Calculated properties

Calculations on the (1 0 0) surface plane of MoNb [Cmmm, #65] (12.9 Å thick) with DFT (LDA) yield a work function of 4.1 eV. With DFT (LDA), we obtain for Br substituting for S (3-fold site) in a sheet of Bi2S3 (1 in 18) (remark: doubtful) a work function of 4.5 eV. With WC, we obtain for the (1 1 0) surface plane of HfTiCN [P4/mmm, #123] (4.4 Å thick) a work function of 2.9 eV. With DFT (PBEsol), we obtain for the (1 0 0) surface plane of CaN2 [I4/mmm, #139] (3.5 Å thick) a work function of 2.9 eV. Calculations on the (1 1 1) surface plane of L12 In3Sc (5.1 Å thick) with WC yield a work function of 3.6 eV. With DFT (LDA), we obtain for the (11-20) surface plane of CrAgTe2 [R3m, #160] (8.2 Å thick) a work function of 5.0 eV. Calculations on a free-standing 2D crystal of MoReWS6 with DFT (PBEsol) (remark: doubtful: differences from other cells or methods may come from unequal k-meshes, smearings or other settings) yield a work function of 4.1 eV. With DFT (LDA), we obtain for a (110) slab of ZnCu (roughly 8 angstroms thick) a work function of 4.9 eV. Calculations on a free-standing 2D crystal of VSe2 [P-3m1, #164] (N = 2 layers) with DFT (LDA) (remark: not the ground state; doubtful) yield a work function of 5.3 eV. Experiment gives VSe2 (P-3m1) a work function of 5 eV (film, 1 layer, 300 K, synchrotron photoemission). Calculations on the (10-10) surface plane of HfN [P6_3/mmc, #194] (10.8 Å thick) with DFT (PBE) yield a work function of 3.8 eV. As measured, HfN (Fm-3m) has a work function of 3.7 eV. With DFT (PBE), we obtain for the (10-10) surface plane of ZrN [P6_3/mmc, #194] (5.5 Å thick) a work function of 3.5 eV. Measurements on ZrN (Fm-3m) find a work function of 3.9 eV. With DFT (PBE), we obtain for the (110) surface of Pd [Fm-3m] (11.1 Å film) a work function of 4.8 eV. In the lab, the (110) surface of Pd (Fm-3m) shows a work function of 5.2 eV ((110) face). Calculations on a free-standing 2D crystal of Zr4S4Te3Se with DFT (PBEsol) yield a work function of 5.1 eV. Calculations on the v_Cl[0] defect in a sheet of CoCl2 (supercell of 36 atoms) with DFT (PBE) yield a work function of 5.7 eV. Calculations on the (100) surface of BaMnGe [P4/nmm] (3.9 Å film) with DFT (PBE) (remark: doubtful: this method may have relaxed the cell to another structure than the given one) yield a work function of 3.6 eV. Calculations on the (11-20) surface plane of Si2CGe [R3m, #160] (5.3 Å thick) with revPBE+D3(BJ) yield a work function of 5.1 eV. Calculations on the (1 1 1) surface plane of Cu2Ni [Fm-3m, #225] (9.5 Å thick) with DFT (PBE) yield a work function of 5.0 eV. Calculations on the (11-20) surface plane of GeSi4C [P3m1, #156] (7.3 Å thick) with DFT (PBE) yield a work function of 4.8 eV. With DFT (LDA), we obtain for a sheet of Nb4Te3SSe4 (remark: doubtful) a work function of 5.2 eV. With optB88-vdW, we obtain for a sheet of 1T-TiSe2 [P-3m1] (1 layer) a work function of 5.5 eV. Calculations on the (1 1 0) surface plane of CoAl2Ru [Fm-3m, #225] (8.2 Å thick) with DFT (PBE) yield a work function of 4.7 eV. Calculations on the (1 0 0) surface plane of NiPtTi2Si2 [Pmn2_1, #31] (3.7 Å thick) with r2SCAN+rVV10 yield a work function of 4.5 eV. Calculations on a (110) slab of Mo2W (approximately 9 Å thick, with Re on the outermost Mo sites) with DFT (LDA) yield a work function of 5.2 eV. Calculations on a sheet of ZrTe2 [P-3m1] (1 layer) with DFT (LDA) yield a work function of 5.1 eV. Calculations on the (1 0 1) surface plane of NiCoSi4 [P4/mmm, #123] (9.2 Å thick) with DFT (PBEsol) yield a work function of 5.1 eV. Calculations on a neutral Se-on-Sb antisite (next to 3 Se) in a sheet of BiSb3Se3Te3 (20-atom cell) with DFT (PBEsol) (remark: doubtful) yield a work function of 5.3 eV. Calculations on a free-standing 2D crystal of SbGaSe2Te [R3m, #160] (N = 3 layers) with DFT (r2SCAN) (remark: doubtful) yield a work function of 4.1 eV. With DFT (r2SCAN), we obtain for the (0 1 0) surface plane of NiIrGe2 [P2_1/m, #11] (7.2 Å thick) a work function of 4.8 eV. Calculations on the (10-10) surface plane of LiYSi [P-62m, #189] (12.0 Å thick) with DFT (PBEsol) yield a work function of 2.9 eV. Calculations on the (0 0 1) surface plane of CuAl2 [Immm, #71] (4.1 Å thick) with r2SCAN+D3(BJ) yield a work function of 4.5 eV. With DFT (PBEsol), we obtain for the (1 1 0) surface plane of NaCl-type ScSb (10.2 Å thick) a work function of 4.3 eV. Calculations on the (10-10) surface plane of HfSi [P6_3/mmc, #194] (6.5 Å thick) with DFT (PBEsol) yield a work function of 4.5 eV.